DFT results

Crystal & Space group & measured & Theory & Result \\
\hline
Yb-Mg compound YbMg$_2$ & No. 194 & - & r2SCAN & plasma energy (a) 3.7 eV; plasma energy (c) 3.6 eV \\
α-divanadium carbide & - & - & r2SCAN & plasma energy (a) 2.6 eV; plasma energy (b) 2.1 eV; plasma energy (c) 2.8 eV \\
calcium iridium silicide (CaIrSi$_3$) & No. 107 & - & r2SCAN & plasma energy 4.5 eV; root mean square Fermi speed 0.60 ×10⁶ m/s; states of both spins at Fermi level 0.37 per eV per atom; transport electron phonon coupling 0.61; phonon energy below which half of the transport coupling lies 20 meV; phonon energy below which half of the resistivity at 77 K lies 16 meV \\
yttrium zirconium nickel arsenide (Y$_5$Zr$_3$Ni$_{16}$As$_{12}$) & No. 189 & - & PBEsol & plasma energy (a) 0.85 eV; plasma energy (c) 2.4 eV \\
4H-gold & No. 194 & Au (Fm-3m): plasma energy 8.45 eV (Drude fit to optical data) & PBEsol + SOC & plasma energy 8.3 eV; root mean square Fermi speed 1.20 ×10⁶ m/s; coupling weighted logarithmic mean phonon energy 8.6 meV; coupling weighted root mean square phonon energy 10 meV; lambda times mean square phonon energy 23 meV²; phonon energy below which half of lambda lies 9.0 meV \\
platinum lead silicide (Pt$_5$PbSi) & No. 123 & - & PBEsol + SOC & plasma energy 2.3 eV; root mean square Fermi speed 0.43 ×10⁶ m/s; states of both spins at Fermi level 0.18 per eV per atom; electron phonon coupling lambda 0.17; transport electron phonon coupling 0.16; phonon energy below which half of the transport coupling lies 9.3 meV \\
Y5Al3C4 & P4/mbm & - & r2SCAN & plasma energy 2.3 eV; root mean square Fermi speed 0.31 ×10⁶ m/s; states of both spins at Fermi level 0.36 per eV per atom; electron phonon coupling lambda 0.44; transport electron phonon coupling 0.46; phonon energy below which half of the transport coupling lies 26 meV \\
CrB-type ScSi & Cmcm & - & r2SCAN & plasma energy (a) 2.4 eV; plasma energy (b) 2.9 eV; plasma energy (c) 5.8 eV \\
praseodymium platinum antimonide (PrPtSb) & No. 186 & - & r2SCAN & plasma energy 2.4 eV; root mean square Fermi speed 0.45 ×10⁶ m/s; states of both spins at Fermi level 0.26 per eV per atom; electron phonon coupling lambda 0.29; transport electron phonon coupling 0.27; phonon energy below which half of the transport coupling lies 10 meV \\
Tb4PtGa12 & Im-3m & - & r2SCAN & plasma energy 3.5 eV; root mean square Fermi speed 0.67 ×10⁶ m/s; states of both spins at Fermi level 0.20 per eV per atom; electron phonon coupling lambda 0.29; transport electron phonon coupling 0.29; phonon energy below which half of the transport coupling lies 14 meV \\
Sc$_3$As$_2$Te & No. 139 & - & r2SCAN & plasma energy 3.9 eV; root mean square Fermi speed 0.64 ×10⁶ m/s; states of both spins at Fermi level 0.31 per eV per atom; electron phonon coupling lambda 0.23; transport electron phonon coupling 0.29; phonon energy below which half of the transport coupling lies 23 meV \\
Ba-Pt compound BaPt$_5$ & No. 191 & - & PBEsol + SOC & plasma energy (a) 3.5 eV; plasma energy (c) 4.0 eV \\
tantalum & No. 229 & plasma energy 6.2 eV, electron–phonon coupling constant 0.73 (tunnelling) & PBEsol + SOC & plasma energy 8.9 eV; root mean square Fermi speed 0.64 ×10⁶ m/s; states of both spins at Fermi level 1.30 per eV per atom; electron phonon coupling lambda 0.95; transport electron phonon coupling 0.91; phonon energy below which half of the transport coupling lies 13 meV \\
rock-salt HfC & Fm-3m & - & PBEsol + SOC & plasma energy 3.3 eV; root mean square Fermi speed 0.63 ×10⁶ m/s; states of both spins at Fermi level 0.13 per eV per atom; electron phonon coupling lambda 0.17; transport electron phonon coupling 0.20; phonon energy below which half of the transport coupling lies 60 meV \\
ScFe4Ga4Al4 & I4/mmm & - & PBEsol & plasma energy (carriers by spin, majority) 2.7 eV; states at Fermi level (carriers by spin, majority) 0.17 per eV per atom; electron phonon coupling lambda (carriers by spin, majority) 0.27; transport electron phonon coupling (carriers by spin, majority) 0.26; plasma energy (carriers by spin, minority) 2.5 eV; states at Fermi level (carriers by spin, minority) 0.35 per eV per atom \\
barium iridium oxide (Ba$_2$IrO$_3$) & No. 71 & - & PBEsol + SOC & plasma energy (a) 5.0 eV; plasma energy (b) 0.49 eV; plasma energy (c) 0.21 eV \\
ZrNi2Si2 & I4/mmm & - & r2SCAN & plasma energy 5.4 eV; root mean square Fermi speed 0.54 ×10⁶ m/s; states of both spins at Fermi level 0.51 per eV per atom; electron phonon coupling lambda 0.30; transport electron phonon coupling 0.33; phonon energy below which half of the transport coupling lies 19 meV \\
Y-Ru-Zn compound Y$_4$Ru$_3$Zn & No. 123 & - & r2SCAN & plasma energy 4.4 eV; root mean square Fermi speed 0.54 ×10⁶ m/s; states of both spins at Fermi level 0.52 per eV per atom; electron phonon coupling lambda 0.23; transport electron phonon coupling 0.23; phonon energy below which half of the transport coupling lies 14 meV \\
Mg2Pt & I4/mcm & - & r2SCAN & plasma energy 4.4 eV; root mean square Fermi speed 0.73 ×10⁶ m/s; coupling weighted logarithmic mean phonon energy 16 meV; coupling weighted root mean square phonon energy 22 meV; lambda times mean square phonon energy 93 meV²; phonon energy below which half of lambda lies 20 meV \\
zirconium manganese phosphide (ZrMnP) & No. 62 & - & PBEsol & plasma energy (carriers by spin, majority) 1.2 eV; states at Fermi level (carriers by spin, majority) 0.22 per eV per atom; electron phonon coupling lambda (carriers by spin, majority) 0.34; transport electron phonon coupling (carriers by spin, majority) 0.33; plasma energy (carriers by spin, minority) 1.6 eV; states at Fermi level (carriers by spin, minority) 0.26 per eV per atom \\
Ho-Ni-Sn compound Ho$_2$NiSn$_6$ & No. 65 & - & r2SCAN & plasma energy (a) 5.6 eV; plasma energy (b) 2.6 eV; plasma energy (c) 4.9 eV \\
hexagonal close-packed magnesium & - & - & r2SCAN & plasma energy 7.4 eV; root mean square Fermi speed 1.12 ×10⁶ m/s; coupling weighted logarithmic mean phonon energy 21 meV; coupling weighted root mean square phonon energy 24 meV; lambda times mean square phonon energy 130 meV²; phonon energy below which half of lambda lies 25 meV \\
hafnium cobalt silicide (HfCo$_2$Si$_2$) & No. 139 & - & r2SCAN & plasma energy 4.5 eV; root mean square Fermi speed 0.51 ×10⁶ m/s; coupling weighted logarithmic mean phonon energy 22 meV; coupling weighted root mean square phonon energy 30 meV; lambda times mean square phonon energy 200 meV²; phonon energy below which half of lambda lies 19 meV \\
tetragonal diiron boride & No. 140 & - & PBEsol & plasma energy (carriers by spin, majority) 3.2 eV; states at Fermi level (carriers by spin, majority) 0.35 per eV per atom; electron phonon coupling lambda (carriers by spin, majority) 0.22; transport electron phonon coupling (carriers by spin, majority) 0.23; plasma energy (carriers by spin, minority) 3.3 eV; states at Fermi level (carriers by spin, minority) 0.49 per eV per atom \\